With DFT (LDA), we obtain for Mg3HgTeSe3 (R3m) a hole mass (harmonic mean over directions) of 0.290 m_e. Calculations on Pt5NiTi (P4/mmm) with HSE12 yield a magnetic moment of 0.41 μB/atom. Calculations on Li5Mn (Cmmm) (on the lattice of MnPt5) with HSEsol yield a calculated band gap of 0.00 eV. Calculations on CsAlF4 (P4/mmm) with hybrid DFT (HSE06) yield a lowest optical phonon at the zone centre (negative if imaginary) of 78.88 cm⁻¹. Calculations on ordered In0.5Ga0.5At3 (C2) with PET-MAD-S 1.6+D3(BJ) (machine-learned potential) yield a formation energy of -0.53 eV/atom. With DFT (PBEsol), we obtain for GaAl2BP4 (R3m) (-1.2% biaxial strain in the (0001) plane) a volume of 17.8 Å³/atom. With DFT (r2SCAN), we obtain for Y2CuGa (P4/mmm) a resistivity at 300 K of 40.5 μΩ cm. Calculations on POFCl2 (P21/c) (at 6 GPa) with r2SCAN+D3(BJ) (remark: without LO-TO splitting) yield a highest zone-center phonon of 1338 cm-1. With r2SCAN+rVV10, we obtain for HfPd5 (Cmmm) a volume of 15.4 Å³/atom. Calculations on Os3As2 (P-3m1) (+3% shear strain between [0001] and [11-20]) with DFT (r2SCAN) yield a density of states within about 0.2 eV of the Fermi level of 0.656 states/eV per atom, an energy relative to the unstrained cell of 4.241 meV/atom and a shear stress of 2.875 GPa. With BLYP, we obtain for CuCo2Hf (P4/mmm) a formation energy of -0.21 eV/atom. Calculations on Y2O2BrI (P4mm) with MACE-MPA-0+D3(BJ) (machine-learned potential) (remark: doubtful: it relaxed to a cell whose proportions differ from the given one's by over 8%; without LO-TO splitting) yield a highest zone-center phonon of 506 cm-1. Calculations on calcium telluride (CaTe) (P6_3/mmc) (at 1.5 GPa, started as wurtzite) with GW (G0W0 from HSE06) yield a calculated band gap of 3.79 eV. Experimentally, CaTe (Fm-3m) at ambient pressure has an optical gap of 4.1 eV. With DFT (PBEsol), we obtain for Al2Co3V (P4/mmm) (-2.4% uniaxial strain along [001]) a calculated band gap of 0.00 eV. With DFT (LDA), we obtain for CdCN2 (I-4m2) a lowest optical phonon at the zone centre (negative if imaginary) of 123.2 cm⁻¹, a mean electronic relative permittivity of 3.587, a long-wavelength refractive index (mean over directions) of 1.894 and a birefringence (extraordinary less ordinary index) of 0.591. Calculations on ordered Mo3Ge0.5Si0.5 (Pm-3) with PET-MAD-S 1.6 (machine-learned potential) yield a shear modulus (Hill average) of 130.6 GPa, a Young's modulus (Hill average) of 324.6 GPa, an elastic constant C11 of 431.5 GPa, an elastic constant C12 of 100.0 GPa, an elastic constant C44 of 111.3 GPa and a Poisson's ratio (Hill average) of 0.243. Calculations on SbGa3NAs3 (Pm) with DFT (PBEsol) yield a lowest optical phonon at the zone centre (negative if imaginary) of 49.13 cm⁻¹. With DFT (PBEsol), we obtain for potassium hexafluorobromate (KBrF6) (R-3m) a volume of 15.4 Å³/atom. With DFT (r2SCAN), we obtain for CsLiCdTe2 (I-4m2) a mean lattice thermal conductivity at 300 K of 0.983 W/(m K), a lattice thermal conductivity across the c axis at 300 K of 1.176 W/(m K), a lattice thermal conductivity along the c axis at 300 K of 0.596 W/(m K) and a mean lattice thermal conductivity at 300 K with a single isotope of each element of 0.995 W/(m K). Calculations on ZnBi2TiO6 (R3) with TM yield an electron effective mass of 1.08 m_e. Calculations on ZnSn3Se4 (Amm2) (on the lattice of Cd3ZnSe4) with DFT (PBEsol) yield a lowest optical phonon at the zone centre (negative if imaginary) of -66.99 cm⁻¹. Calculations on Be3Cd3Se5Te (P3m1) with PET-MAD-S 1.6 (machine-learned potential) yield an elastic constant C44 of 18.71 GPa, a Poisson's ratio (Hill average) of 0.315, a longitudinal speed of sound in a polycrystal of 4.031 km/s, a transverse speed of sound in a polycrystal of 2.097 km/s and an elastic Debye temperature of 243.1 K. Calculations on ZnAu5Ba (I-4m2) with DFT (PBEsol) yield a formation energy of -0.37 eV/atom. With TASK, we obtain for Ge3SiO8 (C2/m) a calculated band gap of 3.95 eV.